Formula; Symmetry; Functional; Result; experimental value
YPd7As2; I4/mmm; DFT-r2SCAN; volume 16.9 Å³ per atom; -
RbNbB2O6; Pmn21, orthorhombic; DFT-r2SCAN; "density 3.49 g/cm³; energy above competing phases -8 meV/atom; cohesive energy 6.36 eV/atom"; -
K2MgH4; I4/mmm; HSE06+D3; "computed least direct gap 5.03 eV; density 1.74 g/cm³; energy above competing phases -5 meV/atom"; -
NaVO3; Cc, monoclinic; DFT-r2SCAN; volume 11.1 Å³ per atom; NaVO3 (Pnma): volume = 13.85 Å³/atom (diffraction)
VW2B4; Immm, orthorhombic; DFT-r2SCAN; root-mean-square Fermi velocity 5.65 10⁵ m/s; -
BaMgTl3; I-4m2, tetragonal; DFT-PBEsol; "density 8.45 g/cm³; states at Fermi level 0.35 per eV per atom"; -
Ba2BN2Cl; R-3m; r²SCAN+rVV10; volume 24.0 Å³ per atom; -
Sr2Ge2Bi; Cmmm, orthorhombic; DFT-PBEsol; "coherence length without defects 333 nm; product of λ and the phonons' mean square energy 81 meV²; spread of the superconducting gap over the Fermi surface 64 %; London penetration depth without defects 70 nm; logarithmic mean energy of the phonons that couple 8.8 meV"; -